PBEsol run on B2 AuZn finished: unit-cell parameter a = 3.124 Å, density ρ = 14.29 g/cc, ⟨d_NN⟩ = 2.705 Å [experiment: a = 3.19 Å (diffraction)]
LDA run on Mn2O7P2 in P21/c, #14 (remark: not the ground state) finished: unit-cell parameter a = 4.504 Å, b lattice parameter = 10.11 Å, c lattice constant = 5.296 Å, density ρ = 3.937 g/cc, ⟨d_NN⟩ = 1.629 Å, β angle of the conventional unit cell = 97.09 deg [experiment: Mn2O7P2 (C2/m): density = 3.707 g/cm³]
PBEsol run on Bi2GeTe4, nanosheet finished: unit-cell parameter a = 4.263 Å, ⟨d_NN⟩ = 3.001 Å, thickness between the outermost atoms = 11.13 Å
PBE+U run on CaNi2O4Sr in Pmmm, #47 finished: unit-cell parameter a = 3.307 Å, b lattice parameter = 4.071 Å, c lattice constant = 7.783 Å